Calculated properties

According to vdW-DF-C09, rhombohedral InGaZnO4 (indium gallium zinc oxide) [R3m, #160] has a cell volume per atom of 11.9 Å³ per atom. According to HSE06 hybrid DFT, cubic Fe2Co [Fd-3m, #227] (remark: doubtful) has a cell volume per atom of 12.8 Å³ per atom. At the rVV10 level, monoclinic ordered BBr0.5I2.5 [Pm, #6] (under 4 GPa pressure) shows a cell volume per atom of 29.5 Å³ per atom. At the PET-MAD-S 1.6 (machine-learned potential) level, monoclinic ordered Ga0.5Al0.5BSb2 [Cm, #8] shows a cell volume per atom of 23.1 Å³ per atom. According to PET-OMAD-S (machine-learned potential), KN3 [R-3m] has a cell volume per atom of 20.3 Å³ per atom. Measurements on KN3 (I4/mcm) find a volume of 16.62 Å³/atom (diffraction). At the MACE-MPA-0 (machine-learned potential) level, orthorhombic LaYCu2In6 [Amm2, #38] shows a cell volume per atom of 23.8 Å³ per atom. At the HSEsol level, rhombohedral ordered In0.75Ga0.25P0.25Sb0.75 [R3m, #160] (under 1.5 GPa pressure) shows a cell volume per atom of 29.4 Å³ per atom. At the PET-OMAD-S (machine-learned potential) level, cubic Sc2RuIr [Fm-3m, #225] shows a cell volume per atom of 16.0 Å³ per atom. At the PET-OMAD-S (machine-learned potential) level, tetragonal Mg4ZnAl [I422, #97] shows a cell volume per atom of 20.2 Å³ per atom. At the PET-MAD-S 1.6 (machine-learned potential) level, trigonal RbLiZrF6 [P312, #149] shows a cell volume per atom of 17.1 Å³ per atom. At the r2SCAN+D3(BJ) level, tetragonal ZrSiTe (zirconium silicon telluride) [P4/nmm, #129] shows a cell volume per atom of 22.2 Å³ per atom. Experiment gives it a volume of 21.58 Å³/atom (diffraction). According to DFT (PBEsol), GaAlN2 [R3m] (+0.5% uniaxial strain along [11-20]) has a cell volume per atom of 11.0 Å³ per atom. At the TPSS level, VPd5Zn [P4/mmm] shows a cell volume per atom of 15.1 Å³ per atom. According to DFT (PBEsol), LaTi2MgC [P4/mmm] has a cell volume per atom of 19.1 Å³ per atom. According to HSE06 hybrid DFT, Cs2HgBr3Cl [Cm] has a cell volume per atom of 39.9 Å³ per atom. According to HISS, cubic MgO2 (magnesium dioxide) [Pa-3, #205] (biaxially strained by -3% in the (001) plane) has a cell volume per atom of 8.9 Å³ per atom.